Compound	Symmetry	Case	measured	Functional	Remark	Result
gas-phase dissociative ionization e⁻ + BMe2(AsH3) → BMe(AsH3) + CH3⁺ + 2 e⁻	-	-	-	CCSD(T)//ωB97X-D3(BJ)	not checked against measurements; a ground state's spin is unsure; the neutral has a lower form	thermodynamic energy threshold E_thr at 0 K 13.31 eV
c-Si	-	point defect Bi_Si, net charge +1 e	-	DFT-r2SCAN	such values missed their lab check; one k-point can split like atoms by about 0.3 eV; the frozen core may make Si's shifts 10 to 20% too large	initial-state EB(defective) − EB(pristine) for Si 2p, averaged over 4 atoms 2.6 Å from the defect center 0.60 eV; initial-state EB(defective) − EB(pristine) for Si 2p, averaged over 11 atoms 3.9 Å from the defect center 0.31 eV
α-cristobalite SiO2(101) with 4.9 single silanols per nm²	-	etch step (*O)3Si(CF3) + HF(g) → (*O)2SiF(CF3) + *OH (HF breaking the Si-O back bond), 1.63 nm² cell	-	rev-vdW-DF2//r2SCAN+rVV10	not checked against measurements	adsorption energy of the pre-reaction complex (negative if exothermic) -0.46 eV; energy change on forming the product from the separated reactants -0.33 eV; reaction energy from separated reactants to product at the most favorable site found -0.39 eV
process NiBr2(g) + e⁻ → NiBr(g) + Br⁺(g) + 2e⁻	-	-	-	ωB97M-V//ωB97X-D3(BJ)	not checked against measurements	thermodynamic energy threshold E_thr at 0 K 14.72 eV
baddeleyite-type HfO2	-	point defect Se_O, most stable configuration of each charge state	-	DFT-HSE06	the supercell may bias an open shell's anisotropy; not checked against measurements	lowest principal value of the force dipole tensor at defect charge q = -1, Fermi level at the top of the valence band (positive when it dilates the crystal) 3.0 eV; intermediate principal component of the defect elastic dipole in charge state -1, Fermi energy at the valence-band maximum, positive for a defect that expands the host 14.5 eV; highest elastic dipole principal value for the defect with charge -1, Fermi level at the top of the valence band (expansion positive) 27.9 eV
first transition state in the aqueous cleavage of the Si-N bond of Si(NH2)(OH)2-NHSiH3 (a cluster model of silicon nitride) by acid hydrolysis with H3O⁺	-	3 further explicit waters, etchant at 1 mol/L, associative path; at this point: Si-O forms	-	B3LYP-D4/C-PCM	-	Si–N distance to the leaving group 1.697 Å; magnitude of the imaginary wavenumber 50 cm^-1; r(Si–O, forming) 2.695 Å; angle θ between the incipient bond and the bond to the leaving group (LG) 79 degrees
a-InGaZnO4 (cooling rate 3 K/ps)	-	O atom (bonded to 3 Ga; 3.82 Å from the defect) at interstitial H (charge -1; as H on metal; nearest metals Zn at 1.7 Å, In at 1.8 Å, In at 2.8 Å, Ga at 3.3 Å and Zn at 3.5 Å)	-	DFT-r2SCAN	such values missed their lab check; a learned potential made the glass; usually not the lowest form at this charge	¹⁷O C_Q 4.23 MHz; asymmetry parameter of the nuclear quadrupole interaction 0.58
a-InGaZnO (In:Ga:Zn = 1:2:1)	-	H atom (neighbours Ga at 1.61 Å (which has 4 O); nearest O at 2.64 and 2.81 Å) at an O vacancy holding one H (charge +1; as H on metal; the missing O was bonded to 3 Ga; nearest metals Ga at 1.9 Å, Ga at 2.3 Å, Ga at 2.3 Å, Zn at 2.5 Å and Ga at 3.4 Å)	-	DFT-r2SCAN	such values missed their lab check, which had only other elements; a learned potential made the glass	²H QCC (C_Q) 0.065 MHz; asymmetry parameter of the nuclear quadrupole interaction 0.17
lutetium-doped AlN, hexagonal BN-like polymorph with planarity enforced, 33.3% cation-site doping	-	-2% biaxial strain relative to the wurtzite phase's (0001) plane, one Al32Lu16N48 SQS cell	-	r2SCAN+rVV10	-	cell volume normalized per cation site 22.31 Å³; c-to-a ratio 1.508; average biaxial film stress σf (compressive negative) -32.6 GPa
Cu	Fm-3m	Mo-Cl pair (Mo on Cu's site and Cl on Cu's site), 108-site supercell, 4.92 Å apart, on lattice sites 5.05 Å apart, sharing 1 host neighbour	-	PBEsol on rescaled r2SCAN geometries	the same calculation in r2SCAN missed its lab check on indium's pairs in Cu and Ag	pair binding energy (positive when binding is favorable) 0.075 eV
Mo2Ni6P3	Pmmn	r2SCAN structure, axes a < c < b	-	DFT-HSE06	-	areal ballistic conductance for transport normal to the (111) plane 0.381 ×10¹⁵ S/m²
amorphous-phase Si3N4	-	across 5 models of 112 atoms each	-	r2SCAN+rVV10	a learned potential made the glass	calculated median energy gap at the Gamma point, counting tail states 3.24 eV
dissociative ionization of gas-phase CFClBr by electron impact to give CClBr⁺ + F + 2e⁻	-	-	-	PBE0-D3(BJ)//ωB97X-D3(BJ)	not checked against measurements	thermodynamic energy threshold E_thr at 0 K 13.14 eV
Ru(0001), with a quarter layer of O in hcp hollows (2×2)	-	O atom (bonded to C; one of 3 alike) of intact adsorbed W(CO)6, coverage 0.99 per nm²	-	r2SCAN on r2SCAN+rVV10 geometries	at best metastable, as a reacted form is lower	net Bader charge of the oxygen atom in the ground state -1.10 e; net Bader charge of the core-ionized oxygen atom, core-hole charge included -0.72 e; Bader electrons gained by the adsorbate upon core-hole creation (overestimates the charge transfer) 0.90
amorphous-phase Ta2O5	-	reaction Ta-O + NH3 → Ta-NH2 + H-O of one molecule with one Ta-O bond, a single typical 2.07 Å bond between the attacked Ta (bound to 6 O) and the leaving O (bound to 3 Ta, angles to the bond 106° and 106°)	-	PBE0-D3(BJ) on r2SCAN+rVV10 geometries	a learned potential made the glass; the attacked bond doesn't fully break	calculated product-state energy gap of the cell at the Gamma point 5.49 eV
AlN	P63mc	Cd on Al's site at the I1 stacking fault on (0001), charge -1	-	DFT-r2SCAN	-	Bader charge on Cd at the site closest to the fault plane 0.96 e; dNN(Cd), site closest to fault plane 2.164 Å; QTAIM charge of Cd at a site remote from the fault 0.97 e; shortest interatomic distance to Cd at a site far from the fault 2.163 Å
Al2Cu	I4/mcm	C atoms randomly occupying interstitial sites, defect-to-lattice-site ratio 11.9:100	-	DFT-PBEsol	-	mass per unit volume 4.43 g/cm3; volume change relative to the perfect crystal with the same number of lattice sites (uncertainty at least 0.5 percentage points) 5.2 %
single Cr atom on freestanding monolayer 1H-WSe2 with a V_W defect	-	-	-	r2SCAN+rVV10	not checked against measurements; the atom falls into the opening, which then holds it; a hop in from further out wasn't calculated; leaving the opening costs more	activation energy for passing through the sheet from above, starting from the landing site 0.00 eV; penetration barrier from below, relative to the landing site 0.00 eV
CsCl-type AgLa	-	-	a = 3.76 Å (diffraction)	RPBE	the lattice has imaginary phonons at 295 K in one or more functionals	a 3.883 Å
the reaction CH3CH2CH2* → CH3CHCH2* + H* on Si-terminated IrSi(011) (axes b < a < c)	-	-	-	RPBE//rev-vdW-DF2	not checked against measurements	reaction energy at infinite separation of the adsorbed species 0.73 eV
reaction 7/4 NiSi2(s) + SiH3N(CH3)2(g) → 1/4 Si3N4(s) + 7/4 NiSi(s) + 2 SiC(s) + 9/2 H2(g)	-	-	-	rev-vdW-DF2	not checked against measurements	ΔEel for the reaction -2.16 eV; ΔG_rxn (200 °C, each gas at 1 bar) -4.37 eV; ΔG_rxn (300 °C, each gas at 1 bar) -4.69 eV; ΔG_rxn (400 °C, each gas at 1 bar) -5.01 eV
gaseous CrOCl	-	name: chlorooxochromium	-	r2SCAN-D4//ωB97X-D3(BJ)	not checked against measurements; a ground state's spin is unsure	IE_ad 9.16 eV
aqueous [Cu(NH2OH)2(H2O)]⁺ ion	-	T-shaped, singlet, ligand bound by 2 amine N, protonated at O on N ×2; ligand, in any protonation state: hydroxylamine	-	B3LYP-D4/C-PCM with no outer waters	-	O–H bond length of the H with the most positive partial charge 0.971 Å; zero-point vibrational energy 287.6 kJ mol⁻¹; number of atoms directly bonded to the copper atom 3
Sn at the coincidence interface of Mo(110) with O-terminated α-quartz SiO2(0001)	-	one solute atom per 1.19 nm², matched at 17:6 surface cells, rotated by 4.7°, SiO2 strained by -0.9% and -4.3%	-	DFT-PBEsol	the same calculation in r2SCAN missed its lab check; an idealized interface, with no sites tried inside the SiO2; the partner has distorted; the conductor would break within itself first; the fracture surfaces are metastable; the bare oxygen-rich face may have a lower form	Δ(2γ_int) per solute atom in the Rice-Wang model, solute on the Mo fracture surface (negative = embrittling) -3.06 eV